{"compound": "Pr2O2Te", "space_group": "I4/mmm", "measured": "band gap = 2.6 eV (powder, diffuse reflectance)", "method": "HSE06", "remark": "doubtful", "calculated E_gap [eV]": 2.64}